DFT results

Ag2HgGeTe3Se (Cm) | HSE | calculated band gap: 0.52 eV
Pd30Rh6Te23 (P1), (001) surface | r²SCAN | non-dissociative H2S adsorption energy with the r2SCAN functional: -0.89 eV
Bi12Ga11BO48 (Cmm2), without spin polarization | HSE | calculated band gap: 0.88 eV
PbCu6MnW8O32 (P1) | r2SCAN+U | largest atomic magnetic moment: 4.22 Bohr magnetons | Js: 0.00 T | min(E_non-FM) − EFM: -7 meV per magnetic atom
Y3In2Al3O12 (Ia-3d), interstitial H | r²SCAN | volume occupied by a single inserted H atom: 5.9 Å3
TlSc8Se3S9 (Pm) | r²SCAN | modulus of rigidity: 31 GPa | Young's modulus: 78 GPa
copper vanadium selenide (Cu3VSe4) (Pmn21), (120) slab | r²SCAN | surface energy σ: 0.33 J/m^2
In3GaN4 (Cm), (10-1) slab | r2SCAN+rVV10 | surface energy σ: 1.67 J/m^2
ScTi5N4 (C2/m), neutral nitrogen-site vacancy, nitrogen-rich environment | r²SCAN | energy of formation: 4.28 eV
InGaN2 (Pna21) | HSE | calculated Eg (direct): 1.72 eV | calculated Eg (with SOC): 1.72 eV; vs expt.: In0.5Ga0.5N (alloy, wurtzite, P63mc): band gap = 1.75 eV (film, 295 K, optical absorption)
GaGeO2(AsO4) (C2) | r2SCAN+rVV10 | bulk modulus K: 29 GPa
Fe3Al8 (C2/c), (201) slab | r²SCAN | surface energy σ: 1.54 J/m^2
Hf6Pb3C4 (P-6m2), (0001) slab | r²SCAN | WF: 4.81 eV
GaTi2Sn8TaO16 (C222) | r2SCAN+U | magnetization M: 0.00 μ_B/atom
Cu27Se16 (Pm) | r²SCAN | calculated band gap: 0.00 eV
InGa2AlO6 (P21/m) | r²SCAN | cohesive energy per atom: 5.18 eV atom⁻¹
Hg7Be8SnTe16 (P-4) | r2SCAN+rVV10 | density: 6.70 g/cm³ | energy relative to competing phases: 54 meV per atom | cohesive energy per atom: 2.76 eV atom⁻¹ | DOS at the Fermi level: 0.04 per eV per atom
silver indium ditelluride (AgInTe2) (I-42d) | r2SCAN+rVV10 | average surface energy of the equilibrium crystal shape: 0.41 J/m^2 | area fraction of the dominant facet family in the Wulff shape: 41 % | Wulff shape flatness: 1 | crystal elongation from the Wulff construction: 1.18 | sphericity of the equilibrium crystal shape: 0.93 | formation energy E_f of 5 nm NPs: -0.215 eV atom⁻¹
Chevrel-phase Mo3Te4, (2-1-13) slab | r²SCAN | WF: 5.20 eV
BiCuSe2 (P-3m1) | r2SCAN+rVV10 | calculated band gap: 0.28 eV
antifluorite dipotassium selenide | HSE | atomic volume: 38.1 Å3/atom; vs expt.: volume = 37.69 Å³/atom (diffraction)
La7Pd3 (P63mc) | r²SCAN | magnetization M: 0.00 μ_B/atom
Pb2LuTaO6 (P21/c) | r2SCAN+rVV10 | modulus of rigidity: 64 GPa | Young's modulus: 164 GPa
La2Al3Si3 (P3m1), (0001) slab | r²SCAN | surface energy σ: 0.92 J/m^2